crystal  space group  system  experimental value  theory  result
PdLa2Si3  P6/mmm, No. 191  -  -  r2SCAN meta-GGA  cell volume per atom 22.0 A^3/atom
Cu3AgLu4O12  Pm, No. 6  -  -  r2SCAN meta-GGA  volumetric mass density 8.35 g/cm3; signed distance to the hull of all other phases (positive above) 35 meV/atom; cohesive energy (E_coh) 5.48 eV atom⁻¹
Sr4Cu3GaO8  I4/mmm  -  -  r2SCAN meta-GGA  maximum atomic magnetic moment μ_max 0.45 μ_B; magnetization 0.00 T; energy of the lowest non-ferromagnetic order relative to the ferromagnetic state -65 meV per magnetic atom
CuTa2NbS6  P6322  no spin  -  r2SCAN+rVV10  formation enthalpy -1.14 eV atom⁻¹
Na2LiN  Fm-3m  -  Na2LiN (P6/mmm): volume = 14.55 Å³/atom (diffraction)  r2SCAN meta-GGA  cell volume per atom 12.9 A^3/atom
orthorhombic AgF2  -  bands: r2scan  -  r2SCAN meta-GGA  frontier d bandwidth W_d 1.69 eV; maximum hopping amplitude t_max of the frontier d bands 0.190 eV; dimensionality of the network of ions linked by large transfer integrals 2; variation in orbital energy among the frontier d orbitals 0.00 eV
Al5Mn5Li2  P4/mmm, No. 123  -  -  r2SCAN meta-GGA  bulk modulus 68 GPa
Mo6SnS8  P-1, No. 2  non-spin-polarized  -  r2SCAN meta-GGA  formation enthalpy -0.75 eV atom⁻¹
K2Sr(SeO4)2  R-3m  -  -  r2SCAN meta-GGA  calculated smallest direct band-gap energy E_g,dir 4.76 eV
AlGaTe2  Cm, No. 8  -  -  HSE06 hybrid DFT  calculated electronic band gap 1.80 eV
TaCoO4  Cmm2, No. 35  -  -  r2SCAN+U  cell volume per atom 10.3 A^3/atom
Ru2PbSrO6  I4/mmm, No. 139  -  -  r2SCAN meta-GGA  formation enthalpy -1.58 eV atom⁻¹
LuNaTe2  R-3m, No. 166  -  -  r2SCAN+rVV10  cell volume per atom 30.0 A^3/atom
Te2Cl  C2/m, No. 12  -  -  r2SCAN meta-GGA  calculated smallest direct band-gap energy E_g,dir 0.59 eV
WScO4  Pmc2_1, No. 26  -  -  a test of r2SCAN+U's magnetic order (no splitting calculated)  average altermagnetic spin splitting (HSE06) 0.000 eV
Cu2CaS2  I4_1/amd, No. 141  compare: structure  -  LDA against the same structure  ΔE (LDA) relative to the lower-lying structure reported for this attempt 123 meV/atom
Cr2MnLi2F10  P4_2nm, No. 102  -  -  r2SCAN+U  degree of spin polarisation of a current flowing in the best direction 0.0 %; maximum altermagnetic spin splitting 0.00 eV; avg. altermagnetic splitting ΔE_avg 0.000 eV; stabilization energy of the best altermagnetic state over the best non-altermagnetic state -0.5 meV per magnetic atom
GaBrCl2  C2/m  -  -  rev-vdW-DF2  volumetric mass density 2.99 g/cm3; signed distance to the hull of all other phases (positive above) 6 meV/atom
InNi2Ho4Ge4  C2/m, No. 12  -  -  r2SCAN meta-GGA  volumetric mass density 9.21 g/cm3; signed distance to the hull of all other phases (positive above) -24 meV/atom; D(E_F) 0.29 per eV per atom
MnBe2N2  I4/mmm, No. 139  -  -  r2SCAN+rVV10  volumetric mass density 3.31 g/cm3; signed distance to the hull of all other phases (positive above) 235 meV/atom; cohesive energy (E_coh) 4.99 eV atom⁻¹
Cu3Ba4Ge20 clathrate  -  -  volume = 22.53 Å³/atom (diffraction)  r2SCAN meta-GGA  cell volume per atom 22.6 A^3/atom
EuLaRbF6  P-6, No. 174  -  -  r2SCAN+U, with Eu²⁺ and U = 5 eV  r2SCAN+U energy of the lowest unoccupied 4f state 15.4 eV; position of the highest occupied 4f level (r2SCAN+U) 4.5 eV
Tl3SbS3  R3m, No. 160  -  band gap = 1.48 eV (direct)  HSE06 hybrid DFT  calculated electronic band gap 1.93 eV
vacancy-ordered double perovskite Cs2TeBr6  -  gap: HSE06  -  the Bethe-Salpeter equation (on r2SCAN's bands)  Bethe-Salpeter binding energy E_b of the first singlet exciton 0.457 eV; energy offset ΔE of the lowest optically bright exciton from the lowest singlet state 0.000 meV; total oscillator strength of the lowest bright exciton 1.06 per nm³; lowest bright exciton oscillator strength for optimally polarised light 1.1 per nm³; singlet–triplet exchange splitting of the lowest exciton 820.0 meV